* Ag24AuP7Te32 (P1): r²SCAN+rVV10 formation energy per atom 0.04 eV atom⁻¹
* Zr2Co17 (P63/mmc): r2SCAN calculated density 8.59 g cm⁻³, energy relative to competing phases 28 meV per atom, energy of cohesion 4.90 eV atom⁻¹, density of states at the Fermi level 0.77 per eV per atom
* TiAsTe (Immm): r2SCAN formation energy per atom -0.76 eV atom⁻¹
* tetragonal PbTiO3: r2SCAN formation energy per atom -2.55 eV atom⁻¹ [lab value: formation enthalpy = -1145.2 kJ/mol (tetragonal, 298 K)]
* TiTe5 (021) (Cmcm): r²SCAN+rVV10 electron work function 4.62 eV
* KAlO2 (Fd-3m): r2SCAN atomic volume 15.9 Å3/atom [lab value: KAlO2 (Pbca): volume = 14.35 Å³/atom (300 K, diffraction)]
* Ge7Si (P-43m): r2SCAN formation energy per atom 0.00 eV atom⁻¹
* pyrite-type PtN2, Cu_{i}: r2SCAN Cu binding energy (one added atom) -9.01 eV, relaxation volume Ω_rel of an interstitial copper atom 20.0 Å³, M_tot(host cell + one Cu atom) − M_tot(host cell) 0.00 μB
* TiTa2Nb2 (001) (I4/mmm): r2SCAN (remark: on the Ti side of (001), with the saddle 0.29 eV below the gas) r2SCAN E_act for surface dissociation of NH3 (gas-phase initial state) 0.00 eV
* Hf3Cu2Ga3 (Cmcm): r2SCAN formation energy per atom -0.47 eV atom⁻¹
* EuMgPd (Pnma), H_{i}: r2SCAN H binding energy (one added atom) 0.23 eV, relaxation volume Ω_rel of an interstitial hydrogen atom 3.2 Å³, M_tot(host cell + one H atom) − M_tot(host cell) -0.06 μB
* Zr2O (P312): RPBE (remark: −0.84 eV on another face) RPBE ΔE_ads(*H) -1.103 eV
* Fe5Pd7 (100) (P4/mmm): PBEsol surface energy σ 2.12 J/m²
* Li2Sr3Sn5 (P4/mbm): r2SCAN modulus of rigidity (G) 18 GPa, Young's modulus (Y) 47 GPa
* NbGa15Bi8P8 (C2): r²SCAN+rVV10 incompressibility 63 GPa
* Y2HfO5 (Cmcm): r2SCAN depth of the hole polaron level 2.02 eV, energy gain upon hole self-trapping 0.701 eV
* CaFe2P2 (I4/mmm): r2SCAN calculated density 4.42 g cm⁻³, energy relative to competing phases -48 meV per atom, energy of cohesion 4.39 eV atom⁻¹, density of states at the Fermi level 0.11 per eV per atom
* PaMnGe (C2/m): r2SCAN formation energy of the most stable exchange antisite pair 2.13 eV
* Li2Co3B2 (Pbam): r2SCAN maximum atomic magnetic moment μ_max 0.60 μB, saturation magnetisation μ_0M_s 0.00 T, Fermi-level spin polarization magnitude 0.00 %, E(lowest non-FM order) − E(FM) -9 meV per magnetic atom
* Zr3Cu4Si2 (P-62m): r2SCAN elongation of the equilibrium morphology 1.08, flatness of the equilibrium crystal shape 1, fraction of the Wulff shape covered by the predominant {hkl} family 47 %, Wulff-averaged surface energy 2.02 J/m², ΔEf (5 nm particle) -0.320 eV atom⁻¹, degree of sphericity of the equilibrium crystal habit 0.96
* AgCrSe2 (11-20) (R3m): r2SCAN surface energy σ 0.58 J/m²
* AgCu2AsTe4 (I-42m), (102) surface, slab: large: r2SCAN Ead of H using r²SCAN -0.13 eV, Ead of Cl using r²SCAN -0.20 eV, hydrogen adsorption energy minus chlorine adsorption energy with the r2SCAN meta-GGA functional 0.07 eV
* KNa3Al4Te6 (C2/m): r²SCAN+rVV10 incompressibility 25 GPa
* Er6CoTe2 (Amm2): PBEsol (remark: 4f levels left out) theoretical electronic band gap 0.00 eV
* YHfN2 (R-3m): r2SCAN atomic volume 12.9 Å3/atom
* Hf4PdC3 (R-3m): r2SCAN atomic volume 14.1 Å3/atom
* delta′-LiAl3 (Pm-3m): r2SCAN calculated density 2.28 g cm⁻³, energy relative to competing phases 12 meV per atom, energy of cohesion 3.17 eV atom⁻¹, density of states at the Fermi level 0.30 per eV per atom
* Ga4SnSb2Te (100) (I-42m): r²SCAN+rVV10 E_vac − E_VBM (semilocal DFT) 4.24 eV, semilocal EA 3.59 eV
* ZnBeTe2 (I-42d): r²SCAN+rVV10 atomic volume 25.1 Å3/atom
* Mg5SeS4 (I4/mmm), V_{Mg}⁰, under magnesium-rich conditions: r2SCAN E_f 5.25 eV
* Ni3Sn-type La3Al (P63/mmc): r2SCAN modulus of rigidity (G) 20 GPa, Young's modulus (Y) 52 GPa
* Ir2Si (Pnma): r²SCAN, from the Fermi surface direction-averaged plasma frequency 3.18 eV